TeCl4 [C2/c] / MS2 / cell length a: 17.694 Å / unit cell dimension b: 10.775 Å / cell length c: 15.862 Å / β angle: 116.65 degrees
kyawthuite (BiSbO4) [C2/c] / r²SCAN+rVV10 / static dielectric constant ε_0: 20.5; vs measured: static permittivity 19.3 (powder, microwave dielectric measurement)
Mg2Si [Fm-3m] / RPBE / formation enthalpy: -0.15 eV per atom; vs measured: formation enthalpy -67 kJ/mol, or -0.23 eV/atom
ZrIr [Pm-3m] / vdW-DF-cx / magnetization M: 0.00 μB per atom
HgCl [I4/mmm] / HSE06 / computed VBM–CBM gap: 4.13 eV; vs measured: band gap 3.5 eV
orthorhombic PdSe2 [Pbca] / HSE06 / cell length a: 5.700 Å / unit cell dimension b: 5.854 Å / cell length c: 9.003 Å; vs measured: a = 5.741, b = 5.866, c = 7.691 Å (powder, on the paper's own axes)
CeIn3 [Pm-3m] / vdW-DF3-opt2 / cell length a: 4.668 Å; vs measured: a = 4.687 Å
Fe2CoGa [F-43m] / AM05 / volume per atom: 11.2 Å³ per atom; vs measured: Fe2CoGa (Fm-3m): volume 11.99 Å³/atom (diffraction)
BaCrO4 [Pnma] / r²SCAN / isotropic shear modulus: 13.3 GPa / polycrystalline Young's modulus E: 36.9 GPa / isotropic Poisson ratio ν: 0.388 / C11: 91.9 GPa / C12: 48.0 GPa / C13: 39.7 GPa
NbSe3 [P2_1/m] / optB88-vdW, Reuss's bound, as under hydrostatic pressure / bulk modulus B: 39 GPa
hcp Tm / HSE06 (remark: 4f moments left out) / magnetization M: 0.66 μB per atom; vs measured: saturation moment per atom 7.14 μB (extrapolated to 0 K)
chalcopyrite LiGaTe2 [I-42d] / LDA / formation enthalpy: -0.59 eV per atom